Calculated properties

compound  space group  theory  remark  result  lab value
YZnAl  P63/mmc  r2SCAN  -  mean Bader charge (Y) 1.56 e; mean Bader charge (Zn) -1.52 e; mean Bader charge (Al) -0.04 e  -
AlB2-type titanium diboride  -  r2SCAN  -  reflectance (450 nm) 50 %; reflectance (550 nm) 55 %; reflectance (633 nm) 57 %; reflectance (650 nm) 57 %  -
Nb₂TaAs  No. 82  r2SCAN  -  reflectance (450 nm) 54 %; reflectance (550 nm) 55 %; reflectance (633 nm) 56 %; reflectance (650 nm) 57 %  -
1T'-tantalum ditelluride  No. 12  r2SCAN+rVV10  -  resistivity times mean free path along worst axis 89.1 ×10⁻¹⁶ Ω m²  -
NH₄Sb(PO₄)F·H₂O  No. 2  r2SCAN+rVV10  -  electrons per atom (filled shells, Sb 5p) 1.4; band centre from the valence band top (filled shells, Sb 5p) -4.28 eV; electrons per atom (filled shells, P 3p) 1.1; band centre from the valence band top (filled shells, P 3p) -5.72 eV; electrons per atom (filled shells, O 2p) 5.0; band centre from the valence band top (filled shells, O 2p) -3.73 eV  -
AgPd₂Sc₂  No. 15  r2SCAN  -  states at the Fermi level per eV per atom of its element (Sc 3d) 0.87; states at the Fermi level per eV per atom of its element (Pd 4d) 0.14; states at the Fermi level per eV per atom of its element (Ag 4d) 0.053  -
Ga₂LaSr  No. 11  r2SCAN  -  reflectance (450 nm) 54 %; reflectance (550 nm) 50 %; reflectance (633 nm) 45 %; reflectance (650 nm) 45 %  -
Zr₂HfMg  No. 123  r2SCAN  -  nearest neighbours (Hf–Zr) 3.14 Å; nearest neighbours (Mg–Mg) 3.14 Å  -
AlZnIrTi  No. 216  HSE06  -  calculated band gap 0.71 eV  -
Ti4C2BiS  P-6m2  r2SCAN  -  interband ε2 (3 eV) 12; interband ε2 (5 eV) 13  -
Ga₂Pt₈Fe  No. 12  r2SCAN  -  energy of formation -0.35 eV per atom  -
Ta₂La₂SrN₆  No. 139  r2SCAN  -  mean electron mass 0.27 electron masses  -
Ti7S12  P-1  r2SCAN  -  electrons per atom (filled shells, Ti 3d) 2.7; band centre from the Fermi level (filled shells, Ti 3d) -3.44 eV; electrons per atom (filled shells, S 3p) 4.6; band centre from the Fermi level (filled shells, S 3p) -3.79 eV  -
MnCd₂CeO₆  No. 14  r2SCAN+U shifted to the HSE06 gap  -  refractive index at 589 nm (at 16° from c) 2.43; refractive index at 589 nm (at 19° from a) 2.48; refractive index at 589 nm (along b) 2.49  -
zircon-type erbium orthovanadate  -  r2SCAN  -  volume 12.9 Å³ per atom  volume = 13.17 Å³/atom (diffraction)
Ba2Ag2Au15  R-3m  r2SCAN  -  electrons per atom (filled shells, Ba 5p) 6.0; band centre from the Fermi level (filled shells, Ba 5p) -13.70 eV; electrons per atom (filled shells, Ag 4d) 9.9; band centre from the Fermi level (filled shells, Ag 4d) -4.54 eV; electrons per atom (filled shells, Au 5d) 9.8; band centre from the Fermi level (filled shells, Au 5d) -4.43 eV  -
Ni₄Co₄Fe  No. 139  r2SCAN with spin–orbit coupling  -  magnetic anisotropy constant 1.12 MJ/m³; magnetic anisotropy energy 0.075 meV per magnetic atom; magnetic anisotropy field 1.8 T; magnetic hardness parameter 0.77; bound on the energy product 470 kJ/m³; spin magnetisation 1.54 T  -
Na₂Zn(OH)₄ (sodium tetrahydroxozincate(II))  No. 14  r2SCAN  -  bulk modulus 35 GPa  -
Bi₂O₂Se (bismuth oxyselenide)  No. 15  r2SCAN+rVV10  -  hole mass (normal to the ab plane) 0.66 m_e; hole mass (along b) 1.5 m_e; hole mass (along a) 2.5 m_e  Bi2O2Se (I4/mmm): hole mass = 0.3 m_e (single crystal, transverse, ARPES)
BaMo6Te3S3  P-6  r2SCAN+rVV10  -  elastic constant (C11) 59.0 GPa; elastic constant (C12) 22.7 GPa; elastic constant (C13) 20.7 GPa; elastic constant (C33) 242 GPa; elastic constant (C44) 27.0 GPa  -
GaCuPdZr  No. 216  r2SCAN  metallic, and in good metals electrons carry most of the heat  bulk over shear modulus 5.67; longitudinal sound speed 4.63 km/s; transverse sound speed 1.75 km/s; mean sound speed 1.98 km/s; Debye temperature 236 K; minimum lattice thermal conductivity 0.72 W/(m K)  -
Ba₄N₂ICl  No. 166  r2SCAN+rVV10 shifted to the HSE06 gap  -  calculated onset above band gap 0.47 eV; onset of direct absorption at 10 per μm 2.95 eV; direct absorption at 589 nm 0.23 per μm; efficiency of an ideal solar cell 0.5 μm thick by direct absorption 13.5 %  -
Sr(OH)Cl·4H₂O  No. 2  r2SCAN+rVV10  -  field gradient Vzz (Sr) 4.44 ×10²¹ V/m²; field gradient's asymmetry (Sr) 0.58; quadrupole coupling size (Sr) 32.8 MHz; highest NQR line (Sr) 5.31 MHz; field gradient Vzz (Cl) 1.20 ×10²¹ V/m²; field gradient's asymmetry (Cl) 0.15  -
NaGe₂N₃  No. 36  r2SCAN shifted to the HSE06 gap  -  refractive index at 589 nm (along a) 2.17; refractive index at 589 nm (along b) 2.12; refractive index at 589 nm (along c) 2.11  -